Calculated properties

## Bi₂O₂S (Pnnm, No. 58)
DD-r2SCANH results
calculated band gap: 1.57 eV

## WMoS₄, isolated sheet
HSE06 results
calculated band gap: 2.20 eV

## Rb₂K₂ZnP₂ (R3̄m, No. 166), +2.4% uniaxial strain along [1-100]
HSE06 results
calculated band gap: 1.43 eV

## Rh3PO7 (R3m)
TM results
calculated band gap: 0.00 eV

## HgCd₃S₃Te (P3m1, No. 156), on the lattice of HgZn3S3Te
HSEsol results
calculated band gap: 0.22 eV

## β-B2O3 (Cmc21)
DD-PBE0 results
calculated band gap: 12.47 eV
experiment: B2O3 (amorphous): optical gap 7.2 eV

## PbGe₃ (P4̄m2, No. 115)
LDA results
calculated band gap: 0.00 eV

## CSe₂ (Cmce, No. 64), at 1.5 GPa
HSE06 results
calculated band gap: 2.14 eV

## Ga₂Sc₃N₅ (C2/m, No. 12), on the lattice of Ga2Al3N5
HSE06 results
calculated band gap: 1.92 eV

## InBPSb (P3m1, No. 156), -2.4% uniaxial strain along [1-100]
HSE06 results
calculated band gap: 0.53 eV

## gamma-Si₃N₄, +0.8% uniaxial strain along [110]
PBEsol results
calculated band gap: 3.14 eV
experiment: unstrained Si3N4 (cubic spinel, Fd-3m): band gap 4.8 eV (powder, soft X-ray absorption and emission spectroscopy)

## FePdSe4 (P21/c)
HSE06 results
remark: doubtful
calculated band gap: 0.33 eV

## SrPd₅Ge₂ (Immm, No. 71), +3.6% biaxial strain in the (001) plane
WC results
calculated band gap: 0.00 eV

## PtZrSe₃Te (Pm, No. 6), on the lattice of HfZrSe3Te
HSE06 results
remark: doubtful
calculated band gap: 0.40 eV

## HgSnBi (I4mm)
HSE06 results
calculated band gap: 0.00 eV

## CrIr (P4/mmm, No. 123)
HSE06 results
calculated band gap: 0.00 eV

## InSeCl (P3m1, No. 156)
HSE06+D3 results
calculated band gap: 2.60 eV

## Na₄NiPtSe₄ (Cm, No. 8)
evGW0@PBEsol results
calculated band gap: 1.40 eV

## Ta6MoW4Co (Imm2)
HSE06 results
calculated band gap: 0.00 eV

## Zr₃TiS₈ (R3̄m, No. 166), at 3 GPa
r2SCAN0 results
calculated band gap: 1.79 eV

## Li₂NaTaSe₂S₂ (Fmm2, No. 42)
GW (G₀W₀@HSE06) results
calculated band gap: 4.18 eV

## CrPtPd₆ (P4/mmm, No. 123)
PBEsol+DMFT results
calculated band gap: 0.00 eV

## CdMg₃S₂Te₂ (R3m, No. 160)
vdW-DF-cx results
calculated band gap: 0.94 eV

## MgCd₄Zn₂Te₇ (Imm2, No. 44), +2% uniaxial strain along [100]
PBEsol results
calculated band gap: 0.85 eV